Comparing methods with experiment: lattice constant a

### alpha-AlF3 (R-3c)
| source | value | notes |
|---|---|---|
| DFT-PBEsol | 4.946 Å | calculated |
| DFT-HSE06 | 4.992 Å | calculated |
| DFT-r2SCAN | 4.874 Å | calculated |
| DFT-PBE | 5.053 Å | calculated |
| experiment | 4.92 Å | hexagonal |
| experiment | 4.925 Å | diffraction |
| experiment | 4.925 Å | VF3 type |
| experiment | 4.931 Å | powder X-ray diffraction |

### W2B (I4/mcm)
| source | value | notes |
|---|---|---|
| DFT-PBEsol | 5.538 Å | calculated |
| DFT-PBE | 5.581 Å | calculated |
| DFT-r2SCAN | 5.562 Å | calculated |
| DFT (LDA) | 5.497 Å | calculated |
| experiment | 5.564 Å | tabulated value quoted from Samsonov et al. |
| experiment | 5.57 Å | C16 |
| experiment | 5.56 Å | tI12 |

### Ca3Cu2O4Cl2 (I4/mmm)
| source | value | notes |
|---|---|---|
| r2SCAN+D3(BJ) | 3.837 Å | calculated |
| DFT-r2SCAN | 3.836 Å | calculated |
| DFT-PBE | 3.876 Å | calculated |
| experiment | 3.861 Å | powder |

### Lu (P63/mmc)
| source | value | notes |
|---|---|---|
| LAK | 3.52 Å | calculated |
| DFT-r2SCAN | 3.505 Å | calculated |
| DFT-PBE | 3.507 Å | calculated |
| PBE0 | 3.521 Å | calculated |
| DFT-HSE06 | 3.527 Å | calculated |
| experiment | 3.505 Å | hcp, 297 K |
| experiment | 3.505 Å | - |
| experiment | 3.51 Å | hexagonal |
| experiment | 3.5 Å | cph |

### TbCo4B4 (P42/nmc)
| source | value | notes |
|---|---|---|
| DFT-PBE | 5.008 Å | calculated |
| experiment | 5.038 Å | 298 K |

### fluorite-type ScH2 (Fm-3m)
| source | value | notes |
|---|---|---|
| DFT-PBE | 4.778 Å | calculated |
| DFT-r2SCAN | 4.771 Å | calculated |
| DFT-PBEsol | 4.728 Å | calculated |
| experiment | 4.78 Å | fluorite |
| experiment | 4.783 Å | fluorite type |
| experiment | 4.783 Å | diffraction |

### NiSe2 (Pa-3)
| source | value | notes |
|---|---|---|
| r2SCAN+rVV10 | 5.887 Å | calculated |
| DFT (LDA) | 5.778 Å | calculated |
| DFT-PBEsol | 5.832 Å | calculated |
| experiment | 5.96 Å | pyrite |
| experiment | 5.96 Å | powder |
| experiment | 5.961 Å | diffraction |

### KLiS (P4/nmm)
| source | value | notes |
|---|---|---|
| DFT-PBEsol | 4.272 Å | calculated |
| DFT-HSE06 | 4.307 Å | calculated |
| experiment | 4.318 Å | anti-PbFCl |
| experiment | 4.318 Å | X-ray diffraction |